Compound & Space group & Case & Functional & Remark & Result & observed \\
\hline
Bi$_{6}$Te$_{5}$Se & P3m1, no. 156 & - & GFN1-xTB (tight binding) & - & V/N 30.1 A^3/atom & - \\
MgZnSn2O6 & R3 & - & PBEsol & - & reciprocal of the direction-averaged inverse hole effective mass 2.087 m_e & - \\
SnSi$_{3}$CGe$_{3}$ & Cm, no. 8 & +1.5% biaxial strain in the (100) plane & PBEsol & - & lattice constant a 12.49 Å; cell parameter along the b axis 3.893 Å; lattice parameter c 6.734 Å; crystallographic density D$_{x}$ 4.455 g/cm^3; mean nearest-neighbour distance 2.200 Å; minimum distance from Sn to its nearest neighbors 2.320 Å & - \\
Ge2ZrSnO6 & R3m & +2% biaxial strain in the (10-10) plane, other dimensions held & LDA & - & effective mass of electrons 0.76 m_e & - \\
SnFe$_{6}$LiGe$_{3}$ & R3m, no. 160 & - & PBEsol & - & density of electronic states g(E) within roughly 0.4 eV on either side of the Fermi level 0.796 states/eV per atom; max. atomic spin moment m$_{s}$ 1.720 Bohr magnetons & - \\
T′-phase CuLa$_{2}$O$_{4}$ & - & - & MACE-MPA-0 (machine-learned potential) & - & V/N 14.7 A^3/atom & CuLa2O4 (Cmce): volume = 13.58 Å³/atom (diffraction) \\
CsGeI$_{3}$ & Pnma, no. 62 & - & PBEsol & - & calculated E$_{g}$ 2.04 eV & CsGeI3 (perovskite): band gap = 1.6 eV \\
Hf$_{2}$N$_{2}$O & Cmc2$_{1}$, no. 36 & - & HSE06 & - & calculated smallest direct gap 4.578 eV & - \\
Pd6GeSi2 & P-6 & - & PET-MAD-S 1.6 (machine-learned potential) & - & V/N 14.4 A^3/atom & - \\
V$_{4}$CuCaO$_{12}$ & P-1, no. 2 & -0.75% biaxial strain in the (001) plane & PBE & - & max. atomic spin moment m$_{s}$ 0.589 Bohr magnetons; strain energy per atom 0.575 meV per atom; mean in-plane stress (negative in compression) -0.513 GPa & - \\
AuO$_{2}$ & Cmcm, no. 63 & - & LDA & - & V/N 12.3 A^3/atom & - \\
cubic perovskite AlLaO$_{3}$ & - & -1% uniaxial strain along [110] & HSE06@PBE & - & calculated E$_{g}$ 5.02 eV & unstrained AlLaO3 (perovskite): band gap = 5.6 eV (d-state bandgap) \\
Sr$_{3}$Ba & Fm-3m, no. 225 & - & MACE-MPA-0 (machine-learned potential) & - & K$_{0}$ 11 GPa & - \\
ZnHgS$_{2}$ & P2, no. 3 & +2.4% uniaxial strain along [001] & PBE & - & reciprocal of the direction-averaged inverse hole effective mass 0.772 m_e & - \\
SnPdSc & F-43m, no. 216 & on the lattice of ThPdSn & MACE-MPA-0 (machine-learned potential) & - & frequency of the lowest Γ-point optical mode (negative values denote imaginary frequencies) 102.2 cm⁻¹ & - \\
Ta$_{2}$SiGe & Pmm2, no. 25 & +0.5% uniaxial strain along [010] & r2SCAN & without LO-TO splitting & maximum zone-center phonon frequency (no LO-TO splitting) 369 cm⁻¹ & - \\
AgBa$_{2}$Sb & Fm-3m, no. 225 & +2.25% shear strain between [110] and [001] & PET-OMat-S (machine-learned potential) & without LO-TO splitting & maximum zone-center phonon frequency (no LO-TO splitting) 91 cm⁻¹ & - \\
Al$_{6}$P$_{5}$As & Cm, no. 8 & - & PBEsol & - & calculated smallest direct gap 1.719 eV & - \\
Co3Ni4Cu3 & P3m1 & -3% biaxial strain in the (0001) plane, other dimensions held & r2SCAN & - & magnetization M 0.78 μB per atom & - \\
SrNi2Ge2 & I4/mmm & at 6 GPa & PBE & - & volume change -6.587 % & - \\
hcp Nb & P6$_{3}$/mmc, no. 194 & - & PBE+SOC & - & density of electronic states g(E) within roughly 0.2 eV on either side of the Fermi level 1.359 states/eV per atom & - \\
AgMg & P3m1, no. 156 & - & EAM (force field) & - & elastic stiffness coefficient c$_{44}$ 15.86 GPa; Voigt-Reuss-Hill Poisson ratio ν$_{VRH}$ 0.355; longitudinal sound velocity v$_{l}$ (polycrystalline) 3.939 km s⁻¹; transverse sound velocity v$_{t}$ of the polycrystalline aggregate 1.867 km s⁻¹; Debye temperature Θ$_{D}$ from the average sound velocity 231.9 K & - \\
GeHf$_{3}$O$_{8}$ & C2, no. 5 & +3.38% shear strain between [001] and [010] & PBEsol & - & mean nearest-neighbour distance 1.850 Å; minimum distance from O to its nearest neighbors 1.745 Å; d$_{max}$ from O to its first coordination shell 1.945 Å & - \\
ZrHfGe$_{2}$O$_{8}$ & C222, no. 21 & - & PBE & without LO-TO splitting & maximum zone-center phonon frequency (no LO-TO splitting) 814 cm⁻¹ & - \\
CsSnIBr2 & P4/mmm & +2% uniaxial strain along [110], other dimensions held & B3LYP & - & calculated smallest direct gap 1.630 eV & unstrained CsSnIBr2 (alloy, Pm-3m): band gap = 1.65 eV (optical absorption onset) \\
CoMgO$_{2}$ & R-3m, no. 166 & - & PET-OMat-S (machine-learned potential) & without LO-TO splitting & maximum zone-center phonon frequency (no LO-TO splitting) 542 cm⁻¹ & - \\
MoWO$_{5}$ & Amm2, no. 38 & - & PET-OMat-S (machine-learned potential) & - & VRH shear modulus G 76.86 GPa; Young's modulus E in the Hill approximation 201.2 GPa & - \\
AlPS$_{4}$ & I222, no. 23 & - & LDA & doubtful: it relaxed to a cell whose proportions differ from the given one's by over 8% & V/N 22.5 A^3/atom & AlPS4 (P222): volume = 23.99 Å³/atom (diffraction) \\
Tl$_{2}$FeCa$_{2}$O$_{6}$ & Cmce, no. 64 & - & r2SCAN & - & max. atomic spin moment m$_{s}$ 3.900 Bohr magnetons & - \\
SnGe$_{6}$Si & R3m, no. 160 & +2% biaxial strain in the (11-20) plane & PET-OMAD-S (machine-learned potential) & - & V/N 24.6 A^3/atom & - \\
HfSiGe$_{2}$ & P-4m2, no. 115 & - & PET-OMAD-S (machine-learned potential) & without LO-TO splitting & maximum zone-center phonon frequency (no LO-TO splitting) 355 cm⁻¹ & - \\
h-ScN & - & - & HSE06 & - & calculated E$_{g}$ 1.51 eV & ScN (Fm-3m): band gap = 0.9 eV \\